Compound  Symmetry  measured  Functional  Theoretical Eg [eV]
Sr₄Th₃UN₈  #166  -  HSE06  0.0
La₂AgP₂O  #12  -  HSE06  0.6
Nb3Cu2N  P4132  -  r2SCAN  0.0
Sr3Cu8Sn4  P63mc  -  r2SCAN  0.0
Zr₆TaZn₅  #71  -  r2SCAN  0.0
MgCo(OH)2Cl2  P3m1  -  HSE06  4.6
EuPdIn  Pnma  band gap = 0 eV (metallic, no gap)  r2SCAN  0.0
AgNiCrF₆  #163  -  HSE06  4.7
In2O3  Pnma  In2O3 (Ia-3): optical gap = 3.75 eV (undoped)  HSE06  1.7
Na₄PdU₃N₈  #12  -  HSE06  2.0
Sc2TiTe4  C2/m  -  HSE06  0.9
Li2CuSbS4  I-42m  -  HSE06  1.9
RhCu₅Au₂  #139  -  r2SCAN  0.0
LaAu2AlSn  P4/nmm  -  HSE06  0.0
CeRhAsO  P4/nmm  -  HSE06  0.0
Na₂Li₂NpO₄  #12  -  HSE06  3.1
BaPt₃Ga₅  #63  -  r2SCAN  0.0
PdGa₂Al₈  #12  -  r2SCAN  0.0
Bi₃O₄Cl  #123  Bi3O4Cl (phase not stated): band gap = 2.8 eV  HSE06  2.0
Sc₄TeSe₂  #63  -  HSE06  0.0
Al4SiO8  C2/m  Al4SiO8 (mullite, Pbam): band gap = 7.7 eV (single crystal, electron energy loss)  HSE06  6.6
Tl₂CeAg₂Te₄  #12  -  HSE06  0.7
C10H18N4O3  Cmcm  -  r²SCAN+rVV10  2.7
BiSb₃Se₆  #11  -  HSE06  0.8